Simulation summary

We ran r2SCAN on BaAl2O4 (barium aluminate) (C2) and found that its mean atomic volume is 14.9 Å³ per atom. In the lab, BaAl2O4 (P6322) shows a volume of 14.88 Å³/atom (diffraction).